First-principles data

[HISS] V4Co (Fmmm), at 12 GPa: calculated bandgap energy = 0.00 eV
[optPBE-vdW] ScGe2BiSe5 (R3m): calculated bandgap energy = 0.21 eV
[HSE] YNi2Ga2 (Fddd): calculated bandgap energy = 0.00 eV
[optB88-vdW] Cd7S5Se2 (C2/m): calculated bandgap energy = 0.00 eV
[HSE] ErLi2Au3 (P4/mmm), lattice parameters set to LaLi2Au3 values: calculated bandgap energy = 0.00 eV
[rSCAN] SrPdCu4 (P-6m2), +1.5% biaxial strain in the (0001) plane: calculated bandgap energy = 0.00 eV
[r²SCANh] BiNbO4 (I41/a), lattice parameters set to BiVO4 values: calculated bandgap energy = 3.90 eV [measured: BiNbO4 (Pnna): optical gap = 3.08 eV (at an unstated temperature, by diffuse reflectance, on a polycrystal)]
[HSE] Ta2Nb4FeIr (Pm): calculated bandgap energy = 0.00 eV
[LDA] MnFe2Al4 (R-3m), at p = 5 GPa (remark: doubtful): calculated bandgap energy = 0.00 eV
[PBEsol+DMFT] Mn2AlB2 MAB phase (Cmmm), (100)-plane biaxial strain: +2.4%: calculated bandgap energy = 0.00 eV [measured: unstrained Mn2AlB2 (Cmmm): band gap = 0 eV (metallic, no gap)]
[HSE] In4AlN4As (I-4m2): calculated bandgap energy = 0.00 eV
[HSEsol] Ir3Co4Ru (Cm): calculated bandgap energy = 0.00 eV
[HSE] LiS (I4/mmm): calculated bandgap energy = 2.54 eV
[HSE] BaCa3Pd6Cu2 (R3m): calculated bandgap energy = 0.00 eV
[r²SCAN0] CCl3F3Si (C2/m), uniaxial [100] strain of +0.8%: calculated bandgap energy = 8.99 eV
[HSE03] Co6Al5Ga3 (Pm): calculated bandgap energy = 0.00 eV